Simulation summary

Calculations on tetragonal In$_{2}$ZnSc in P4/mmm, tetragonal with DFT-r2SCAN yield a volume of 20.3 Å³ per atom.
Calculations on CdInPuBr6 in P-31c with r²SCAN+U yield a volume of 36.6 Å³ per atom.
Calculations on Zr2GeAs in R-3m with DFT-r2SCAN yield a volume of 20.4 Å³ per atom.
With r²SCAN+rVV10, we obtain for monoclinic PdKAs in C2/m, monoclinic a volume of 25.1 Å³ per atom.
With DFT-r2SCAN, we obtain for orthorhombic AlZrHf$_{6}$ in Amm2, orthorhombic a volume of 21.5 Å³ per atom.
Calculations on monoclinic PdNiGe$_{2}$ in P2$_{1}$/m, monoclinic with DFT-r2SCAN yield a volume of 14.7 Å³ per atom.
Calculations on triclinic C$_{12}$H$_{22}$Er$_{2}$O$_{23}$ in P1, triclinic with r²SCAN+rVV10 yield a volume of 9.0 Å³ per atom.
Calculations on monoclinic NiZrSc in Cm, monoclinic with DFT-r2SCAN yield a volume of 19.0 Å³ per atom.
Calculations on triclinic C$_{16}$H$_{18}$Se$_{2}$ in P-1, triclinic with r²SCAN+rVV10 yield a volume of 9.7 Å³ per atom.
Calculations on monoclinic U$_{2}$ScLi$_{3}$S$_{6}$ in C2/m, monoclinic with DFT-r2SCAN yield a volume of 20.4 Å³ per atom.
Calculations on tetragonal Ga$_{4}$YLa in I-4m2, tetragonal with DFT-r2SCAN yield a volume of 22.3 Å³ per atom.
With DFT-r2SCAN, we obtain for orthorhombic Sn$_{13}$Y$_{5}$ in Immm, orthorhombic a volume of 26.4 Å³ per atom.
With r²SCAN+rVV10, we obtain for TlAgPSe3 in P21/c a volume of 25.6 Å³ per atom.
With r²SCAN+rVV10, we obtain for rhombohedral BiSn$_{2}$Zn in R3m, rhombohedral a volume of 26.6 Å³ per atom.
With DFT-r2SCAN, we obtain for tetragonal Zn$_{5}$CuIr$_{2}$ in I4/mmm, tetragonal a volume of 13.3 Å³ per atom.
Calculations on tetragonal Ga$_{16}$Pd$_{3}$Sc$_{4}$ in P4/mmm, tetragonal with DFT-r2SCAN yield a volume of 17.1 Å³ per atom.
Calculations on tetragonal Al$_{4}$TiSc$_{5}$ in P4/mmm, tetragonal with DFT-r2SCAN yield a volume of 19.6 Å³ per atom.
With DFT-r2SCAN, we obtain for tetragonal Pt$_{7}$ZrSi$_{2}$ in I4/mmm, tetragonal a volume of 15.8 Å³ per atom.
With DFT-r2SCAN, we obtain for AgAu2Zn3 in Cmmm a volume of 15.6 Å³ per atom.
Calculations on rhombohedral BaCo$_{2}$P$_{2}$O$_{8}$ in R-3, rhombohedral with r²SCAN+U yield a volume of 12.2 Å³ per atom. Experiment gives BaCo2P2O8 (R-3) a volume of 12.15 Å³/atom (298 K, diffraction).
Calculations on monoclinic Na$_{2}$ZnPO$_{5}$H in P2$_{1}$/c, monoclinic with DFT-r2SCAN yield a volume of 11.7 Å³ per atom. Experiment gives it a volume of 11.90 Å³/atom (298 K, diffraction).
With r²SCAN+rVV10, we obtain for monoclinic AlBiBaS$_{4}$ in P2$_{1}$/m, monoclinic a volume of 25.7 Å³ per atom.
Calculations on monoclinic CaSiF6·2H2O in P21/c with DFT-r2SCAN yield a volume of 9.6 Å³ per atom.
With r²SCAN+U+rVV10, we obtain for Rb2KCrI6 in R-3 a volume of 41.7 Å³ per atom.